Calculated properties

According to DFT (PBEsol), orthorhombic SnGeSi4 (Imm2) (under biaxial strain of -0.75% in the (001) plane) has a lattice constant a of 3.962 Å, a lattice constant b of 3.968 Å, a lattice constant c of 17.09 Å, a density of 3.755 g/cm³, a mean distance to the nearest neighbour of 2.413 Å and a shortest distance from Sn to its first shell of neighbours of 2.540 Å.
At the DFT (PBEsol) level, hexagonal Na3Ba3BiP2 (P-6) shows a hole mass (harmonic mean over directions) of 0.225 m_e.
At the DFT (PBE) level, trigonal CuBiS2 (P3m1) (at p = 6 GPa) shows a volume of 21.9 Å³/atom. In the lab, CuBiS2 (Pnma) at ambient pressure shows a volume of 21.81 Å³/atom (diffraction).
According to DFT (PBE), orthorhombic Ti4CoAl7 (Imm2) has a formation energy of -0.41 eV/atom.
At the r2SCAN meta-GGA level, tetragonal yttrium tantalate (YTaO4) (I-4m2) (under biaxial strain of +0.8% in the (001) plane) shows an energy relative to the unstrained cell of 1.616 meV/atom and a mean in-plane stress, positive in tension of 2.327 GPa.
According to rigid-ion Morse (force field), trigonal MgZnO2 (P3m1) (uniaxial strain ε = -3% along [11-20]) has an energy relative to the unstrained cell of 3.295 meV/atom and a uniaxial stress, positive in tension of -3.050 GPa.
According to DFT (PBEsol), monoclinic Ni4SiGe3 (Pm) (uniaxial strain ε = +2% along [010]) has a lattice constant a of 5.202 Å, a lattice constant b of 3.502 Å, a lattice constant c of 5.638 Å, a density of 7.773 g/cm³, a mean distance to the nearest neighbour of 2.310 Å and a shortest distance from Si to its first shell of neighbours of 2.260 Å.
According to r2SCAN meta-GGA, B2 MgY (Pm-3m) (remark: without LO-TO splitting) has a highest zone-center phonon frequency of 230 cm-1.